Simulation summary

| Crystal | Symmetry | Case | experiment | Method | Remark | Volume [Å³/atom] |
|---|---|---|---|---|---|---|
| GePb2C2Sn | P3m1 | - | - | DFT-PBE | - | 23 |
| Zr4Al3 | P6/mmm | +1.2% biaxial strain in the (0001) plane | - | EAM (force field) | doubtful: it relaxed to a cell whose proportions differ from the given one's by over 8% | 21 |
| xenotime YPO4 | - | - | volume 11.87 Å³/atom (diffraction) | MACE-MPA-0+D3(BJ) (machine-learned potential) | - | 12 |
| ordered Hf0.75Zr0.25O2 | P-4m2 | under an applied pressure of 12 GPa | - | DFT-PBE | - | 11 |
| CsLuTi2O6 | Amm2 | under an applied pressure of 1.5 GPa | - | DFT-PBEsol | - | 12 |
| ReMoO6 | P4/mmm | uniaxial [100] strain of +1% | - | MACE-MPA-0 (machine-learned potential) | - | 14 |
| Ga4PbSi | R3m | uniaxial [0001] strain of +1% | - | DFT-PBEsol | - | 21 |
| SnSi5 | P3m1 | +2.4% biaxial strain in the (0001) plane | - | GFN1-xTB (tight binding) | - | 24 |